Simulation summary

## CsI (#225), +3% biaxial strain in the (001) plane
PBE+D3(BJ) results
atomic volume: 60.7 Å³/atom
measured: unstrained CsI (Pm-3m): volume = 47.62 Å³/atom (diffraction)

## ordered Ta0.8Nb0.2N (#187)
DFT (r2SCAN) results
atomic volume: 10.8 Å³/atom